DFT results

crystal	symmetry	case	functional	remark	result	observed
Ti<sub>4</sub>HfC<sub>2</sub>N<sub>3</sub>	C2/m	neutral nitrogen on the carbon site (N<sub>C</sub>), 30 atoms/cell	DFT (PBEsol)	-	density of states within about 0.4 eV of the Fermi level 0.340 states/eV per atom	-
HgCd<sub>4</sub>S<sub>3</sub>Te<sub>2</sub>	Cm	(010) surface plane, 8.6 Å thick film	HSE06 hybrid DFT	-	calculated band gap 2.20 eV	-
Ga<sub>2</sub>Pd<sub>2</sub>LaBa	P-3m1	(11-20) surface plane, 4.5 Å thick film	BEEF-vdW	doubtful	density of states within about 0.2 eV of the Fermi level 0.955 states/eV per atom	-
Ta<sub>2</sub>ZrHfGe<sub>2</sub>	I4mm	niobium incorporated on the tantalum sublattice (Nb<sub>Ta</sub>), site fraction 1/10	rev-vdW-DF2	doubtful: it includes the strain energy of another functional's geometry	substitution energy -0.15 eV	-
Ba2Pt6SiAs	R-3m	(11-20) surface, 10.0 Å film	HSE06 hybrid DFT	doubtful: it includes the strain energy of another functional's geometry	surface energy 0.87 J/m2	-
Rb₄KI₅	No. 139	-	DFT (PBEsol)	-	electron effective mass 0.32 m_e	-
IrCaO<sub>3</sub>	P6<sub>3</sub>22	vanadium incorporated on the iridium sublattice, site fraction 1/6	r2SCAN+SOC	-	substitution energy -5.87 eV	-
Cu<sub>4</sub>Ag<sub>4</sub>Pt<sub>3</sub>Ru<sub>3</sub>	P-1	-	optB88-vdW	-	density of states within about 0.4 eV of the Fermi level 0.740 states/eV per atom	-
Ag2Al	C2/c	(110) surface, 8.2 Å film	r2SCAN+rVV10	doubtful: a label or description may not fit the structure that was computed	density of states within about 0.2 eV of the Fermi level 0.238 states/eV per atom	-
NiCoTaSi<sub>3</sub>	R3m	-	SG4	doubtful: the average over energy may be far from the value at the Fermi level itself, and can even change the other way	density of states within about 0.4 eV of the Fermi level 0.271 states/eV per atom	-
LaNaRb<sub>2</sub>F<sub>6</sub>	I4/m	(100) surface plane, 6.3 Å thick film	r2SCAN meta-GGA	-	ionization potential 7.45 eV	-
CoRh<sub>2</sub>Ir<sub>8</sub>	C2/m	-	DFT (PBEsol)	-	magnetic moment 0.05 μB/atom	-
L10 RhV	-	cadmium incorporated on the rhodium sublattice (Cd<sub>Rh</sub>), site fraction 1/16	r2SCAN+D3(BJ)	-	density of states within about 0.4 eV of the Fermi level 0.928 states/eV per atom	-
AlAg	P4/mmm	(100) surface plane, 10.0 Å thick film	r2SCAN+SOC	doubtful: it includes the strain energy of another functional's geometry	surface energy 1.02 J/m2	-
chalcopyrite ZnGeP<sub>2</sub>	-	-	evGW0@r2SCAN	-	calculated widest gap near the Fermi level 1.688 eV; calculated gap between filled and empty levels 1.688 eV	band gap 2.05 eV (experimental pseudodirect gap quoted from Landolt-Börnstein)
PdTiZr	P4/nmm	(001) surface plane, 10.5 Å thick film	EAM (force field)	-	surface energy 1.93 J/m2	-
AlNb<sub>4</sub>C<sub>2</sub>P	P-6m2	-	r2SCAN meta-GGA	-	lattice constant a 3.210 Å; lattice constant c 12.70 Å	-
AlCuPtPd	Fmmm	-	mBEEF	-	density of states within about 0.4 eV of the Fermi level 0.242 states/eV per atom; energy of mixing from Pt2CuAl and Pd2CuAl in the Pmmm structure -11.20 meV/atom	-
Ga<sub>3</sub>InN<sub>4</sub>	P3m1	-	DFT (PBEsol)	-	calculated widest gap near the Fermi level 0.603 eV; calculated gap between filled and empty levels 0.603 eV	In0.25Ga0.75N (alloy, wurtzite, P63mc): band gap 2.71 eV (film, spectroscopic ellipsometry)
Fe2Ni	Pnma	(100) surface, 10.0 Å film	PET-OMat-S (machine-learned potential)	-	surface energy 2.38 J/m2	-
PtLa<sub>6</sub>Se<sub>5</sub>	C2/m	-	HSE06 hybrid DFT	-	density of states within about 0.4 eV of the Fermi level 0.462 states/eV per atom	-
In<sub>4</sub>Au<sub>4</sub>TeSe<sub>7</sub>	Pm	-	DFT (PBEsol)	-	formation energy -0.29 eV/atom	-
Zn<sub>2</sub>IrCa	Cmcm	-	HSE06 hybrid DFT	-	calculated band gap 0.00 eV	-
Ga<sub>2</sub>NiCa	Cmcm	(110) surface plane, 7.4 Å thick film	SG4	-	work function 3.88 eV	-
SnGe<sub>3</sub>	P2/m	(100) surface plane, film thickness: 13.6 Å, termination: H	DFT (PBEsol)	doubtful: a label or description may not fit the structure that was computed	surface energy relative to the bulk and H2 molecules 0.296 J/m²	-
Zn<sub>3</sub>Zr<sub>12</sub>Hf	P4/mmm	-	HISS	-	density of states within about 0.4 eV of the Fermi level 0.759 states/eV per atom	-
TbNiAl2	Cmcm	(001) surface, 10.3 Å film	DFT (PBEsol)	-	mean distance to the nearest neighbour 2.518 Å; distance between the film's outermost nuclei 9.301 Å; shortest distance between two atoms 2.413 Å	-
W<sub>3</sub>VSe<sub>8</sub>	Pmm2	neutral tungsten vacancy (Vac<sub>W</sub>) (site 3 of 3), pure-element reservoirs, 24-atom supercell	rev-vdW-DF2	-	formation energy 4.60 eV	-
TaNaOCl<sub>4</sub>	C2/m	-	rev-vdW-DF2	-	formation energy -1.95 eV/atom	-
Na<sub>5</sub>HCl<sub>4</sub>	R-3m	(11-20) surface plane, 3.9 Å thick film	PBEsol+D3	-	ionization potential 4.83 eV	-
Ge<sub>6</sub>SiC	Cm	(010) surface plane, 3.8 Å thick film	HSE06 hybrid DFT	-	calculated smallest direct gap 1.270 eV	-
NiScP	Pnma	(010) surface plane, 7.4 Å thick film	HSE06 hybrid DFT	-	electron affinity 3.68 eV	-